| compound | space group | case | method | result | experiment |
|---|---|---|---|---|---|
| RuLa2LiO6 | P21/c, monoclinic | - | r2SCAN+U | volume 12.3 Å^3/atom | volume 12.20 Å³/atom (diffraction) |
| Mo3B2 | P4/mbm, tetragonal | P at infinite dilution | r2SCAN | phosphorus heat of solution -0.09 eV; ΔH_sol(P) at saturation 1.34 eV; P impurity relaxation volume Ω_rel 6.3 Å³ | - |
| TiCd4Ag8Si3S16 | I-4m2, tetragonal | - | r2SCANh | volume 22.5 Å^3/atom | - |
| Pb2CdBr6 | P-3 | - | HSE06 | calculated band-gap energy 3.94 eV | - |
| GaScCaO4 | R3m, rhombohedral | - | HSE06 | calculated smallest valence-to-conduction band separation at the same k-point 4.71 eV; calculated band gap with SOC 4.71 eV | - |
| AlInAu2O4 | P-3m1, trigonal | - | r2SCAN | magnetic moment 0.00 μB per atom | - |
| YCa8 | I4/mmm, tetragonal | - | r2SCAN | heat of formation 0.05 eV atom⁻¹ | - |
| La2Sr2O5(131) surface | Cmcm, orthorhombic | - | r2SCAN+rVV10 | surface energy σ 0.95 J m-2 | - |
| Cu2YTe3(100) surface | C2/m, monoclinic | - | r2SCAN+rVV10 | surface energy σ 0.38 J m-2 | - |
| Y2AgS | Cmcm | neutral Ag vacancy | r2SCAN | change in total supercell magnetisation on introducing a vacancy 0.00 Bohr magnetons | - |
| Nb3B2 | P4/mbm, tetragonal | He_i | r2SCAN | binding energy (BE) of one additional He atom -4.31 eV; V(host + one He atom) − V(host) 4.5 Å³; M_tot(host cell + one He atom) − M_tot(host cell) 0.00 Bohr magnetons | - |
| Ti20CrBa7O36 | P1, triclinic | - | r2SCAN+U | heat of formation -3.01 eV atom⁻¹ | - |